DFT results

Compound; Symmetry; System; observed; Theory; Calculated band gap [eV]
V2ZrSi6; C222; -; -; DFT-PBE; 0.00
AgCuS (silver copper sulfide); Cmcm; (010) slab, 13.4 Å thick; bulk AgCuS (room-temperature orthorhombic (beta), Cmc21): band gap = 0.9 eV (optical diffuse reflectance); DFT-PBEsol; 0.24
Sn3GeSi4C8; R3m; -; -; HSE06@PBE; 1.68
Ga4InAlSe3S3; Cm; -; -; r²SCAN+rVV10; 1.55
ZnTe; F-43m; (110) surface, 6.6 Å film; bulk ZnTe (F-43m): band gap = 2.26 eV (bulk); HSE06@PBE; 2.42
BiPTa2O4S4; Cm; sheet, 2 layers; -; DFT-PBE; 1.92
SiGe3; Cm; -; -; DFT-r2SCAN; 0.42
Mo2W3(100); C2/m; 3.5 Å thick; -; DFT-PBE; 0.00